DFT results

## Co1 Ta2 (No. 140), -0.8% strain applied along the [001] axis
PBEsol results
cell volume per atom: 15 Å³ per atom
experiment: unstrained Co1 Ta2 (I4/mcm): volume = 15.49 Å³/atom (diffraction)

## mercury telluride (No. 62)
HSE06+D3(BJ) results
cell volume per atom: 31 Å³ per atom
experiment: HgTe (F-43m): volume = 33.85 Å³/atom (diffraction)

## ordered PtSi₀.₅Sn₀.₅ (No. 43)
MACE-MPA-0 (machine-learned potential) results
remark: doubtful: it relaxed to a cell whose proportions differ from the given one's by over 8%
cell volume per atom: 18 Å³ per atom

## Pd8Te (I4/mmm)
GFN1-xTB (tight binding) results
cell volume per atom: 16 Å³ per atom

## beta-RbCrCl₃ (No. 12)
PET-OMat-S (machine-learned potential) results
cell volume per atom: 28 Å³ per atom

## Mo4 Ru1 Ti5 (No. 123)
HISS results
cell volume per atom: 15 Å³ per atom

## O1 Si1 Ti3 (No. 63)
r2SCAN results
cell volume per atom: 13 Å³ per atom

## Na2HgMnCl6 (R3), spins alternating (0001) planes
r2SCAN results
cell volume per atom: 24 Å³ per atom

## Se4 Sn1 Ti1 (No. 112)
SevenNet-l3i5 (machine-learned potential) results
cell volume per atom: 32 Å³ per atom

## O4 Pb1 Sn1 Sr1 (No. 63)
HSE06 results
cell volume per atom: 15 Å³ per atom

## Al2Se3S2 (Cm), +2% uniaxial strain along [010]
HSE06 results
cell volume per atom: 24 Å³ per atom

## Hg2 Mg1 Pb2 Se5 (No. 119)
PBEsol results
cell volume per atom: 32 Å³ per atom